DFT results

Within PBEsol, Al2AsO8P [I-4, #82] (biaxially strained by +2.4% in the (001) plane) is found to have a lattice constant a of 7.357 Å, a lattice constant c of 14.79 Å, a density of 2.389 g/cm³, a mean distance to the nearest neighbour of 1.636 Å, a shortest distance from P to its first shell of neighbours of 1.534 Å and a longest distance from P to its first shell of neighbours of 1.535 Å. Within PBE, LiO4Sn3 [Cmmm, #65] (pressure: 20 GPa) is found to have a density of states within about 0.2 eV of the Fermi level of 0.255 states/eV per atom. Within PBEsol, IrSn4 [Ccce] (+1.5% biaxial strain in the (001) plane) is found to have a volume of 23.0 Å³/atom. In experiments on unstrained IrSn4 (I41/acd), the volume is 22.66 Å³/atom (diffraction). BGa2N4Sc [Pm, #6] was studied in PBEsol, where its computed band gap equals 2.18 eV. CNNb2 [Pm, #6] was studied in optB86b-vdW, where its density of states within about 0.4 eV of the Fermi level equals 0.370 states/eV per atom. Within PBE, L10 FeNi [P4/mmm, #123] is found to have a net moment of 1.66 μB/atom. Experiment gives Fe0.5Ni0.5 (alloy, Fm-3m) a saturation moment per atom of 1.69 μB (experimental value quoted from Swartzendruber et al.). AlMoRu2 [Fm-3m, #225] (pressure: 6 GPa) was studied in revPBE, where its density of states within about 0.2 eV of the Fermi level equals 0.935 states/eV per atom and its mean Fermi velocity equals 2.424 10⁵ m/s. Within HSE06@PBE, GeO8SiZn4 [P3m1, #156] is found to have a computed smallest direct gap of 3.836 eV. Cd3Mg2S4Se [R3m] was studied in r²SCAN (remark: doubtful: it includes the strain energy of another functional's geometry), where its energy of formation equals -1.11 eV/atom. Within PET-OMat-S (machine-learned potential), Ba3HfTi2O9 [Pmm2] (+1.2% biaxial strain in the (100) plane) is found to have a volume of 14.2 Å³/atom. N2TaTi [P4/mmm, #123] was studied in PBE, where its density equals 10.43 g/cm³, its mean distance to the nearest neighbour equals 2.162 Å, its lattice constant a equals 3.075 Å, its lattice constant c equals 4.324 Å and its shortest distance from Ti to another atom equals 2.162 Å. Within PW91, GeO8SiW2 [Pmmm, #47] (+6.75% [001]/[100] shear strain) is found to have a density of states within about 0.4 eV of the Fermi level of 0.332 states/eV per atom. TiVO4 [I-4m2] was studied in PBE, where its energy of formation equals -2.66 eV/atom. Within r²SCAN, rock-salt OSr is found to have a volume of 17.3 Å³/atom. Experimentally, OSr (Fm-3m) has a volume of 17.18 Å³/atom (diffraction). Within LDA, ordered Sn0.5Ge0.5 [P63mc, #186] (biaxially strained by +2.4% in the (11-20) plane, cell otherwise fixed) is found to have a lowest optical phonon at the zone centre (negative if imaginary) of 39.78 cm⁻¹. TiNbCN [P4/mmm] was studied in PBE (remark: doubtful: it includes the strain energy of another functional's geometry), where its energy of formation equals -1.07 eV/atom.